Formula, Space group, System, lab value, Method, Remark, Result
Tl₄PbTe₃, I4/mcm, geometry from r2SCAN plus rVV10 nonlocal correlation, "band gap = 0.19 eV (tetragonal, single crystal, ellipsometry / UV-vis diffuse reflectance)", G₀W₀@HSE06, -, theoretical band gap 0.60 eV
KYbW, C2/c, -, -, RPBE, without LO-TO splitting, top zone-centre optical mode 891 cm-1
zinc-blende ZnSe, -, -, volume = 22.55 Å³/atom (diffraction), RPBE, -, atomic volume 24.5 Å3/atom
lanthanum oxysulfate, C2/c, -, -, r²SCAN+D4, -, formation enthalpy -3.01 eV per atom
La₂ZrS₅, Pnma, -, -, HSE06+D3, -, theoretical band gap 1.83 eV
Fe₂MnGa, Fm3̄m, -, -, r²SCAN0, -, theoretical band gap 0.00 eV
gamma-cesium lead triiodide, -, -, -, HSEsol, -, theoretical band gap 2.16 eV
CsYHgSe₃, Cmcm, geometry from r2SCAN plus rVV10 nonlocal correlation, "band gap = 2.54 eV (orthorhombic, single crystal, (001) face, measured on (001) crystal face)", HSE06 with spin-orbit coupling, -, theoretical minimum vertical gap between the valence and conduction bands 2.26 eV
LiCa₃OsO₆, R3̄c, -, "ordered moment = 2.2 μB (for Os, neutron powder diffraction)", vdW-DF3-opt2, -, Os spin moment 1.19 μB
argyrodite-type Ag₇AsS₆, -, -, a = 10.475 Å (diffraction), rev-vdW-DF2, -, a 10.479 Å
scheelite-type barium tungstate, I4₁/a, -, "bulk modulus = 57 GPa (scheelite, powder x-ray diffraction under pressure)", "optB88-vdW, under hydrostatic pressure", -, compression modulus 63 GPa
full-Heusler Rh₂MnSn, -, -, -, r²SCAN+rVV10, -, energy of cohesion 5.26 eV per atom
TiAl3-type VPt₃, -, -, "saturation moment per atom = 0.025 μB (4.2 K, high-field magnetization to 150 kOe)", PBE0, -, magnetization M 0.28 Bohr magnetons per atom
Sm₂Ti₂O₅S₂, I4/mmm, -, band gap = 2.13 eV, HSEsol, 4f levels left out, theoretical band gap 1.89 eV
ferroelectric tin hypothiodiphosphate, -, single point on the r2SCAN geometry, -, G₀W₀@PBE, -, theoretical band gap 3.08 eV
β-lead(IV) oxide, P4₂/mnm, -, formation enthalpy = -277 kJ/mol (tetragonal), "BEEF-vdW, with its ensemble's spread", -, formation enthalpy -0.80 eV per atom
RbCuZrSe₃, Cmcm, -, "a = 3.895 Å (single crystal, 293 K, single-crystal X-ray diffraction, on the paper's own axes)", optB86b-vdW, -, a 3.890 Å; unit cell dimension b 15.086 Å; unit-cell parameter c 10.172 Å
dicalcium cuprate, Immm, -, -, r²SCAN0, -, compression modulus 131 GPa
Ca3Cr2Si3O12, Ia-3d, -, a = 11.97 Å (uvarovite), r²SCANh, -, a 11.978 Å
rock-salt lead(II) sulfide, -, -, zone-centre TO phonon = 65 cm⁻¹ (cubic), AM05, -, TO phonon frequency at Γ 59.1 cm-1
chalcopyrite copper gallium disulfide, I4̄2d, -, volume = 18.75 Å³/atom (diffraction), RPBE, -, atomic volume 19.9 Å3/atom
Rb₃Nb₂AsSe₁₁, Cc, -, -, PBEsol, -, formation enthalpy -0.73 eV per atom
AlB2-type yttrium diboride, -, -, volume = 11.98 Å³/atom (diffraction), HSE06, -, atomic volume 12.0 Å3/atom
Bi₂Hg₃S₂Cl₈, C2/m, geometry from r2SCAN plus rVV10 nonlocal correlation, band gap = 3.26 eV (optical measurement), QSGW, -, theoretical band gap 5.33 eV